DFT results

ordered Bi<sub>2</sub>S<sub>1.5</sub>Te<sub>1.5</sub> (space group No. 12)
functional: MACE-MPA-0+D3(BJ) (machine-learned potential)
mean atomic volume: 31 Å3/atom

ordered Sn<sub>0.2</sub>Si<sub>0.6</sub>Ge<sub>0.2</sub>C (space group No. 20)
functional: DFT-PBE
mean atomic volume: 12 Å3/atom

Ge2BiSbTe5 (space group Cm)
functional: DFT-r2SCAN
mean atomic volume: 33 Å3/atom

W2GeSi3 (space group Amm2)
functional: PET-OMat-S (machine-learned potential)
mean atomic volume: 14 Å3/atom

tungsten disilicide (space group No. 69)
functional: PET-OMAD-S (machine-learned potential)
mean atomic volume: 13 Å3/atom
measured: WSi2 (I4/mmm): volume = 13.48 Å³/atom (diffraction)

Pt<sub>3</sub>PdSi<sub>4</sub> (space group No. 11)
functional: DFT-PBEsol
mean atomic volume: 15 Å3/atom

rock-salt lead telluride (space group No. 225)
functional: DFT-PBE
mean atomic volume: 36 Å3/atom
measured: volume = 33.36 Å³/atom (120 K, diffraction)

InGa<sub>2</sub>As<sub>3</sub> (space group No. 119)
functional: DFT-r2SCAN
mean atomic volume: 25 Å3/atom